DFT results

- ordered Ga0.4Al0.6N in R3m: r2SCAN+rVV10 computed lowest direct bandgap 3.348 eV; vs expt.: Ga0.4Al0.6N (alloy, P63mc): band gap 5.0 eV (film, 10 K, band-edge photoluminescence peak)
- double perovskite Ba2YNbO6, +0.75% biaxial strain in the (110) plane: HSE06@PBE computed lowest direct bandgap 4.758 eV; vs expt.: unstrained Ba2YNbO6 (Fm-3m): band gap 3.8 eV (powder, diffuse reflectance)
- Bi2PbZrO6 (bismuth lead zirconium oxide) in Pmm2: PBE0 computed lowest direct bandgap 2.811 eV
- Ti3GeO8 in Cm, +1.5% biaxial strain in the (100) plane: PBEsol computed lowest direct bandgap 2.573 eV
- LiAgF2 in Cm, -2.4% uniaxial strain along [100], other dimensions held: AM05 computed lowest direct bandgap 1.172 eV
- GeSi2N4 in Cc, +1% biaxial strain in the (001) plane: GFN1-xTB (tight binding) computed lowest direct bandgap 3.467 eV
- ordered Ge0.5Si2.5N4 in Pm: PBEsol+D3 computed lowest direct bandgap 4.175 eV
- Janus SnSSe in P3m1, +1.2% biaxial strain in the (0001) plane: GW (G0W0 from PBE) computed lowest direct bandgap 1.589 eV
- CoSbS in P213, -1% uniaxial strain along [001]: PBE computed lowest direct bandgap 0.698 eV; vs expt.: unstrained CoSbS (pararammelsbergite type, Pbca): band gap 0.5 eV (thermal gap, from data above 600 K, resistivity vs temperature)
- GaBNP in P3m1: PBEsol computed lowest direct bandgap 0.440 eV
- ordered W0.5Mo0.5Te2 in P-3m1, -0.8% biaxial strain in the (0001) plane: HSE06@PBE computed lowest direct bandgap 1.528 eV
- ZnTeO4 in F-43m: GW (G0W0 from PBE) computed lowest direct bandgap 3.903 eV
- LuBiAl2O6 (lutetium bismuth aluminum oxide) in R32: r2SCAN computed lowest direct bandgap 3.035 eV
- AlN (aluminum nitride), on the lattice of GaN: PBEsol computed lowest direct bandgap 3.687 eV; vs expt.: unstrained AlN (2H, P63mc): band gap 6.2 eV (300 K)
- SnPt2S2Te3Se, free-standing 2D crystal, +1.2% uniaxial strain along a shortest lattice vector: PBE0@PBE computed lowest direct bandgap 2.483 eV
- Cs2AgGaBr6 (cesium silver gallium bromide) in Fm-3m, on the lattice of Cs2AgInBr6: HSEsol computed lowest direct bandgap 1.123 eV